First-principles data

ordered Hf₀.₅Zr₀.₂₅Ti₀.₂₅O₂ (No. 82), -2.4% isotropic strain within the (100) plane by r2SCAN+D3(BJ) => theoretical smallest direct gap 4.008 eV
GaAlO3 (Cm), -1.5% biaxial strain in the (001) plane by DFT (PBEsol) => theoretical smallest direct gap 3.471 eV [lab value: GaAlO3 (alloy, R-3c): band gap 6.45 eV (film, XPS energy-loss onset)]
ordered MoS₀.₅Se₁.₅, 2D sheet, ε_xx = +3%, other strain components zero, x ∥ shortest lattice vector by HSE06@PBE => theoretical smallest direct gap 1.975 eV
YScO₃ (No. 156) by HSE06 hybrid DFT => theoretical smallest direct gap 5.690 eV
La₃Sc₂InN₆ (No. 156) by DFT (PBE) => theoretical smallest direct gap 0.613 eV
Bi₄PO₄I (No. 12) by DFT (PBE) => theoretical smallest direct gap 0.323 eV
spinel Ge₃N₄ by PBE+D3(BJ) => theoretical smallest direct gap 2.320 eV
ordered Ge₀.₅Si₀.₅O₂ (No. 4) by LDA+U => theoretical smallest direct gap 3.920 eV
Ga₅AlP₆ (No. 156) by DFT-LDA => theoretical smallest direct gap 1.334 eV
baddeleyite-type NbNO (No. 14) by PBE0@PBE => theoretical smallest direct gap 3.815 eV [lab value: NbNO (P21/c): band gap 2.1 eV (film)]
GaAl₂PAs₂ (No. 156), +2% isotropic strain within the (0001) plane by PBE0@PBE => theoretical smallest direct gap 2.548 eV
Sb₃GaSe₄Te₂, 2D sheet by DFT (PBEsol) => theoretical smallest direct gap 0.556 eV